PI₃ (R-3, no. 148), at 4 GPa; rev-vdW-DF2; V/N 30 A^3/atom
B2 AgZn; WC; density of states within about 0.2 eV of the Fermi energy 0.241 states/eV per atom; mean Fermi speed 14.14 10⁵ m/s
hcp Cu (P6₃/mmc, no. 194), -0.8% biaxial strain in the (0001) plane; PBEsol; theoretical E_g 0.0 eV; vs expt.: unstrained Cu (Fm-3m): band gap = 0 eV (a metal, no gap)
La2ScV (Pmm2); PBE; net magnetic moment μ 0.6 μB per atom
4H-SiC (P6₃mc, no. 186), -2.4% biaxial strain in the (0001) plane, other dimensions held; GW (G0W0 from PBE); theoretical E_g 2.9 eV; vs expt.: unstrained SiC (4H, P63mc): band gap = 3.26 eV (below 5 K)
PdRu (P4/mmm, no. 123); revTPSS; density of states within about 0.2 eV of the Fermi energy 1.505 states/eV per atom; mean Fermi speed 3.859 10⁵ m/s
orthorhombic perovskite NbKO₃, +2% uniaxial strain along [100]; GW (G0W0 from LDA); theoretical smallest direct gap 4.306 eV
ZnMg₂O₃ (P-3m1, no. 164), +1.5% biaxial strain in the (0001) plane; PBEsol; theoretical E_g 2.9 eV
ordered Sn₁.₅GeSi₀.₅N₄ (Pm, no. 6); PET-OMat-S (machine-learned potential); enthalpy of formation 0.0 eV per atom
BiAsN2F2 (C2/c), +3% shear strain between [001] and [010]; PBE+D3 (remark: doubtful: the k-points may have missed a band edge, or a crossing of bands); electron effective mass 0.79 m₀
Si₂CGe (R3m, no. 160), +3% uniaxial strain along [0001]; PBE; density of states at the Fermi energy 0.245 states/eV per atom; strain energy per atom 7.059 meV per atom; uniaxial stress (+ tensile, − compressive) 5.455 GPa
cubic AlP, -4.5% uniaxial strain along [110]; r²SCAN+D3(BJ); lowest optical phonon frequency at Γ (imaginary shown as negative) 449.8 cm⁻¹
PdCo (P-6m2, no. 187); r²SCAN; net magnetic moment μ 1.2 μB per atom; vs expt.: PdCo (Fm-3m): saturation moment per atom = 1.16 μB (extrapolated to 0 K and infinite field, magnetic induction)
CaSiN2 (P-6m2); r²SCAN+rVV10; density of states within about 0.2 eV of the Fermi energy 0.747 states/eV per atom; mean Fermi speed 3.232 10⁵ m/s
Mg₃SeTe₂ (Imm2, no. 44), +0.75% biaxial strain in the (010) plane; PBEsol (remark: without LO-TO splitting); ω_max(Γ) 278 cm⁻¹
VGaCs₄As₄ (I222, no. 23), -3.6% biaxial strain in the (010) plane, other dimensions held; PBEsol; net magnetic moment μ 0.0 μB per atom
ReSeTe, sheet; PBE; workfunction 4.1 eV
InCr₂LiF₈ (I422, no. 97), spins alternating (101) planes; PBE; mass density 4.302 g/cm3; average nearest-neighbor distance 2.031 angstrom
LiFeZr2O6 (Pmm2), at 8 GPa; r²SCAN; largest local magnetic moment (spin contribution) 4.068 μB
CoSbS (P213); PW91; lowest optical phonon frequency at Γ (imaginary shown as negative) 114.0 cm⁻¹
Sn₂CGe (P6₃mc, no. 186); LAK; density of states within about 0.2 eV of the Fermi energy 0.148 states/eV per atom
VHf₂C₃ (C2/m, no. 12), -1% uniaxial strain along [010]; PBE; a 13.88 angstrom; length of lattice vector b 3.151 angstrom; c lattice constant 6.380 angstrom; mass density 10.86 g/cm3; average nearest-neighbor distance 2.192 angstrom; shortest V nearest-neighbour distance 2.129 angstrom
cubic Laves phase Zn₂Zr; optB88-vdW; V/N 17 A^3/atom; vs expt.: volume = 16.86 Å³/atom (diffraction)
orthorhombic SiS₂; SevenNet-0+D3(BJ) (machine-learned potential); V/N 24 A^3/atom; vs expt.: volume = 24.65 Å³/atom (diffraction)
LiAgGa2 (Fm-3m); PBE (remark: without LO-TO splitting); ω_max(Γ) 279 cm⁻¹
HfAl₄MgN₆ (Cm, no. 8); PBE0@PBE; theoretical E_g 5.8 eV
cubic Ag₂O (Pn-3m, no. 224); PBEsol; V/N 17 A^3/atom; vs expt.: volume = 17.50 Å³/atom (diffraction)
ordered Sn₀.₅Si₀.₅O₂ (Cmmm, no. 65), +2.4% biaxial strain in the (010) plane, other dimensions held; MACE-MPA-0 (machine-learned potential); lowest optical phonon frequency at Γ (imaginary shown as negative) 172.1 cm⁻¹
AlBP2 (P3m1); PBE; theoretical E_g 0.5 eV
Zn₂PbN₂ (P-3m1, no. 164); PBE; elastic stiffness constant C44 44.50 GPa; Hill-averaged Poisson ratio 0.303; longitudinal sound velocity v_l (polycrystalline) 4.542 km/s; transverse acoustic velocity v_T in polycrystalline form 2.414 km/s; Debye temperature from elastic wave velocities 330.8 K
FeRuNb₂ (P4/mmm, no. 123); LDA; density of states within about 0.2 eV of the Fermi energy 0.909 states/eV per atom; mean Fermi speed 3.228 10⁵ m/s; electron spin polarization in an energy window around E_F 35.98 %; largest local magnetic moment (spin contribution) 1.347 μB
ordered ZnS₀.₇₅Se₀.₂₅ (Pm, no. 6), -0.75% uniaxial strain along [001]; LDA; electron effective mass 0.16 m₀